formula & symmetry & system & functional & calculated Eg [eV] & experiment \\
\hline
CoNiGeSi & Pmmm & P = 12 GPa & GGA-PBE & 0.00 & - \\
AlB2N3 & Cm & - & DFT-LDA & 2.97 & - \\
SnPtS4 & P2/m & - & HSE06@PBE & 1.25 & - \\
Pd4Se3S5 & R3 & -0.8% biaxial strain in the (0001) plane & GGA-PBEsol & 0.00 & - \\
Ti2MoN3 & Immm & at 12 GPa & LAK & 0.00 & - \\
GaAlO3 & Cm & +1% biaxial strain in the (100) plane & BLYP+D3(BJ) & 3.15 & GaAlO3 (alloy, R-3c): band gap = 6.45 eV (film, XPS energy-loss onset) \\
CsCl-type TlI & Pm-3m & - & B3LYP & 2.96 & TlI (Cmcm): band gap = 2.87 eV (single crystal, 2 K, polarised reflectance) \\
Sb2SSeI2 & Pmn21 & +2.4% [010] uniaxial strain, lateral dimensions fixed & PBE+D4 & 1.40 & - \\
GeSi5C6 & P31m & biaxially strained by +1% in the (10-10) plane & HSE & 3.20 & - \\
MnFePt2Ni4 & C2/m & under uniaxial strain of +0.75% in the [001] direction & RPBE & 0.00 & - \\
Ti3O5 & C2/m & biaxially strained by +1% in the (100) plane & GGA-PBEsol & 0.00 & unstrained Ti3O5 (C2/m): band gap = 0.3 eV (single crystal, 295 K, onset of optical conductivity from polarized reflectivity) \\
Hf2TaNbC4 & I4/mmm & - & GGA-PBE & 0.00 & - \\